- Ca2AlSbO6 [#14]: DFT-r2SCAN volume per atom 11.0 Å3/atom
- NaZr2AsTe2 [#166]: r2SCAN+rVV10 volume per atom 24.9 Å3/atom
- inverse spinel magnesium orthostannate [#74]: DFT-r2SCAN volume per atom 11.5 Å3/atom
- barium copper indium sulfide BaCu3InS4 [#40]: DFT-r2SCAN volume per atom 21.1 Å3/atom
- La4N2Te2S [#12]: r2SCAN+rVV10 volume per atom 26.4 Å3/atom
- KBaFeO3 [Cmce]: r2SCAN+U volume per atom 17.9 Å3/atom; vs expt.: volume = 17.81 Å³/atom (diffraction)
- magnesium tungsten oxide Mg2WO5 [#63]: DFT-r2SCAN volume per atom 12.0 Å3/atom
- ordered Na0.5Li0.5BNH5 [#2]: DFT-r2SCAN volume per atom 8.7 Å3/atom; vs expt.: volume = 9.06 Å³/atom (296 K, diffraction)
- Cs5Nb2S4Cl9 [Immm]: r2SCAN+rVV10 volume per atom 30.1 Å3/atom
- scandium pyrogermanate [#227]: DFT-r2SCAN volume per atom 10.1 Å3/atom
- zinc gallium vanadium oxide Zn2GaV3O8 [#148]: r2SCAN+U volume per atom 10.6 Å3/atom
- barium bismuth aluminum selenide Ba2BiAlSe5 [#36]: r2SCAN+rVV10 volume per atom 29.6 Å3/atom
- sodium calcium iridium hydride NaCaIrH6 [#216]: DFT-r2SCAN volume per atom 10.3 Å3/atom
- strontium molybdenum oxide Sr3MoO6 [#12]: DFT-r2SCAN volume per atom 14.8 Å3/atom
- FeTi2O2(PO4)2 [P21/c]: r2SCAN+U volume per atom 11.7 Å3/atom
- BaAl2S4 [Cccm]: r2SCAN+rVV10 volume per atom 25.3 Å3/atom
- NiMnTeO6 [#102]: r2SCAN+U volume per atom 10.3 Å3/atom
- copper cobalt platinum sulfide CuCoPtS4 [#74]: DFT-r2SCAN volume per atom 16.4 Å3/atom
- δ-yttrium sulfide: DFT-r2SCAN volume per atom 23.9 Å3/atom; vs expt.: volume = 23.57 Å³/atom (293 K, diffraction)
- silver cobalt fluoride AgCoF6 [#2]: r2SCAN+U+rVV10 volume per atom 12.5 Å3/atom
- sodium niobate [#161]: DFT-r2SCAN volume per atom 12.0 Å3/atom; vs expt.: volume = 11.93 Å³/atom (84 K, diffraction)
- lithium lanthanum oxide LiLaO2 [#14]: DFT-r2SCAN volume per atom 13.1 Å3/atom
- rubidium vanadium fluoride RbVF4 [#65]: r2SCAN+U volume per atom 16.3 Å3/atom
- palladium selenide Pd3Se4 [#227]: DFT-r2SCAN volume per atom 20.9 Å3/atom
- barium chromium nitride Ba2CrN3 [#2]: DFT-r2SCAN volume per atom 18.0 Å3/atom
- zinc hexafluoroarsenate [#2]: r2SCAN+rVV10 volume per atom 11.7 Å3/atom
- Ag2ZnSnS4 [I-4]: DFT-r2SCAN volume per atom 23.0 Å3/atom
- bismuth tungsten oxide BiWO4 [#63]: r2SCAN+U volume per atom 13.7 Å3/atom
- Cu2ZnSiSe2S2 [#5]: DFT-r2SCAN volume per atom 19.4 Å3/atom
- copper indium oxide Cu3In3O8 [#14]: DFT-r2SCAN volume per atom 12.1 Å3/atom
- Na2Cu2TeO6 [C2/m]: DFT-r2SCAN volume per atom 12.3 Å3/atom; vs expt.: volume = 12.23 Å³/atom (200 K, diffraction)
- bismuth gallium selenide BiGaSe3 [#40]: r2SCAN+rVV10 volume per atom 28.9 Å3/atom